Task: estimate the r²SCAN+rVV10 (on a learned potential's structures, which DFT didn't relax again where its forces were small, with any size correction from that potential's own relaxations) result for tetragonal TlSn₂Br₅ (I4/mcm) (remark: here with no correction for the supercell's size).
Answer: Br vacancy migration barrier along the lowest-energy path 0.425 eV

Q: What does r²SCANh give for monoclinic Mg₁₆TiGe₇Si₈N₃₂ (Cm)?
A: The volume per atom is 11.1 A^3/atom.

Task: estimate the r2SCAN meta-GGA result for rhombohedral Ti₃Co₄Ga (R3̄m) (remark: 65% if the elements aren't told apart).
Answer: relative area of the most exposed facet family in the Wulff construction 34.1 %

Q: What does r2SCAN meta-GGA give for the (310) surface of Ba5O4 (I4/m)?
A: The E_vac − E_F is 2.28 eV.

Task: estimate the r²SCAN+U result for monoclinic IrV₃O₉ (C2/c).
Answer: shear modulus μ 27 GPa and elastic modulus (E) 69 GPa

Q: What does r²SCAN+rVV10 give for Sm10Te19 (P42/n) (remark: 4f moments left out)?
A: The net magnetic moment μ is 0.00 Bohr magnetons per atom.

Q: What does r2SCAN meta-GGA give for hexagonal Fe₇Rh (P6̄m2)?
A: The net magnetic moment μ is 2.57 Bohr magnetons per atom.

Task: estimate the r2SCAN meta-GGA result for a (101̄)-oriented surface of monoclinic Ba₂₄Sr₁₁CrO₃₆ (Pm).
Answer: specific surface energy 0.42 J/m^2

Task: estimate the r²SCAN+rVV10 result for monoclinic Pb₁₅CrS₄₈ (Cm).
Answer: volume per atom 25.7 A^3/atom

Task: estimate the r2SCAN meta-GGA result for tetragonal CeRhAsN (P4/nmm).
Answer: volume per atom 17.2 A^3/atom

Q: What does r²SCAN+U give for tetragonal Er₂NpO₆ (P4₂/mnm)?
A: The formation energy is -3.59 eV/atom.

Task: estimate the r2SCAN meta-GGA result for the (001) surface of TaReC (P4/nmm).
Answer: E_vac − E_F 3.43 eV

Q: What does r²SCAN+rVV10 give for a (211)-oriented surface of tetragonal ordered AgIn₀.₅Ga₀.₅S₂ (I4̄)?
A: The specific surface energy is 0.69 J/m^2.

Task: estimate the r2SCAN meta-GGA result for Ti2C (Fd-3m) (face: (1 0 0)).
Answer: (100) surface energy (lowest-energy termination) 2.07 J/m^2 and electron work function ϕ of the (100) facet in its energetically favoured termination 3.82 eV

Q: What does r2SCAN meta-GGA give for a (101)-oriented surface of tetragonal LiHgAsO₄ (I4̄) (remark: may be polar)?
A: The specific surface energy is 0.47 J/m^2.

Q: What does r²SCAN+rVV10 give for a (001)-oriented surface of monoclinic NaSbBr₄ (P2/c)?
A: The specific surface energy is 0.17 J/m^2.

Task: estimate the r²SCAN+U result for a neutral vanadium-site vacancy in cubic TiV₂O₄ (Fd3̄m).
Answer: M_tot(with vacancy) − M_tot(pristine) 1 μB

Task: estimate the r²SCAN+U result for a (100)-oriented surface of monoclinic NaZn(SO₄)F (C2/c).
Answer: ionization potential 7.61 eV

Q: What does r²SCAN+rVV10 give for the (0001) surface of Ca3(PO4)2 (R-3m) (remark: about 3.2 eV more on a face of like energy)?
A: The electron affinity at the semilocal level is -1.48 eV and the semilocal ionization energy is 4.84 eV.

Q: What does RPBE give for the (010) surface of PtAg2Se (Cmcm)?
A: The E_vac − E_F is 4.35 eV.

As measured, Na2O2 (hexagonal, P-62m) has a density of 2.6 g/cm³.
Task: estimate the HSE06 hybrid DFT result for orthorhombic sodium peroxide (Immm).
Answer: theoretical smallest direct band-gap energy E_g,dir 4.20 eV, volumetric mass density 2.47 g/cc and energy relative to the most stable decomposition products -71 meV atom⁻¹

Q: What does r2SCAN meta-GGA give for the (110) surface of IrB2 (C2/m)?
A: The E_vac − E_F is 4.52 eV.

Q: What does r²SCAN+rVV10 give for tetragonal MgPtIn₄ (I4/mcm)?
A: The volumetric mass density is 8.63 g/cc, the energy relative to the most stable decomposition products is -5 meV atom⁻¹, the cohesive energy of the solid is 3.45 eV/atom and the DOS at the Fermi level is 0.37 per eV per atom.

Q: What does r²SCAN+U give for Tl2Ni3F8 (R-3m) (remark: the magnetic order is undecided)?
A: The net magnetic moment μ is 0.46 Bohr magnetons per atom.

Task: estimate the r2SCAN meta-GGA result for rhombohedral Zn₇Pd(O₂)₈ (R3̄).
Answer: largest local moment 1.23 μB, magnetisation μ_0M 0.00 T and min(E_non-FM) − E_FM -2 meV per magnetic atom

Q: What does r2SCAN meta-GGA give for a (100)-oriented surface of tetragonal Cu₂BeSnS₄ (I4̄2m)?
A: The semilocal ionization energy is 4.99 eV and the electron affinity at the semilocal level is 4.54 eV.

Task: estimate the r2SCAN meta-GGA result for A15 trimolybdenum silicide (remark: metallic, and in good metals electrons carry most of the heat).
Answer: κ_e (Wiedemann–Franz, 300 K) 56.00 W m-1 K-1, Debye sound velocity 4.38 km/s, maximum speed of sound in any direction 7.44 km/s, slowest speed of sound in any crystal direction 3.66 km/s, characteristic acoustic impedance of the polycrystalline material 63.8 MRayl and Cahill–Watson–Pohl κ_L,min at T = 300 K 1.15 W m-1 K-1

Q: What does HSE06 hybrid DFT give for triclinic La₇Cu₁₆CoO₃₂ (P1)?
A: The net magnetic moment μ is 0.21 Bohr magnetons per atom.

Q: What does r2SCAN meta-GGA give for a (101̄0)-oriented surface of hexagonal Hf₃SiC₂ (P6₃/mmc)?
A: The E_vac − E_F is 3.37 eV.

Task: estimate the HSE06 hybrid DFT result for orthorhombic Zn₂PN₃ (Cmc2₁).
Answer: net magnetic moment μ 0.00 Bohr magnetons per atom

Task: estimate the r2SCAN meta-GGA result for the (130) surface of β-WB (Cmcm).
Answer: specific surface energy 2.55 J/m^2

When InSb0.5As0.5 (alloy, zinc blende, F-43m) is measured, the band gap is 0.11 eV (film, 5 K, magneto-infrared transmission).
Q: What does HSE06 hybrid DFT give for tetragonal ordered InSb₀.₅As₀.₅ (P4̄m2)?
A: The theoretical smallest direct band-gap energy E_g,dir is 0.12 eV and the theoretical band gap with SOC is 0.00 eV.